Simulation summary

1. HfZr2Cu intermetallic [P4/mmm, #123], +1.6% equibiaxial strain in (001): hybrid DFT (HSE06) V/N 20.5 Å³ per atom
2. GaMoO4F [P4/nmm, #129]: hybrid DFT (HSE06) V/N 13.1 Å³ per atom
3. V4WC4 (vanadium tungsten carbide) [I4/m, #87]: HSEsol+SOC V/N 9.6 Å³ per atom
4. Rb2LaBiTe3S [Pm, #6]: CAM-B3LYP V/N 38.9 Å³ per atom
5. GaBP2 [P-4m2, #115], uniaxial [001] strain of -0.5%: DFT (r2SCAN) V/N 15.6 Å³ per atom
6. TiAuAl intermetallic [P-62m, #189]: optB86b-vdW V/N 16.5 Å³ per atom
7. hexagonal GaTe [P63/mmc]: DFT (LDA) V/N 29.3 Å³ per atom [expt.: GaTe (C2/m): volume = 29.94 Å³/atom (diffraction)]
8. MgZn8 [I4/mmm]: DFT (LDA) V/N 14.3 Å³ per atom
9. K2NiF4-type dicalcium silicate, +1% equibiaxial strain in (100): DFT-PBEsol V/N 10.7 Å³ per atom [expt.: unstrained Ca2SiO4 (P21/c): volume = 12.32 Å³/atom (diffraction)]
10. PtPbSbO6 [P312, #149]: optB88-vdW V/N 13.7 Å³ per atom
11. GaB3P3Sb [Cm, #8]: DFT-PBEsol V/N 15.0 Å³ per atom
12. rock salt magnesium telluride: PBEsol+D3(BJ) V/N 25.0 Å³ per atom [expt.: MgTe (P63mc): volume = 33.00 Å³/atom (diffraction)]
13. CsLiCdS2 (cesium lithium cadmium sulfide) [P3m1, #156]: MS1 V/N 26.7 Å³ per atom
14. Pt2AuZn3 intermetallic [P4/mmm, #123], pressure: 3 GPa: DFT (r2SCAN) V/N 14.4 Å³ per atom
15. Ru2O3 [Immm]: vdW-DF3-opt2 V/N 11.1 Å³ per atom
16. Mo2RuNi [P4/mmm]: BEEF-vdW V/N 14.1 Å³ per atom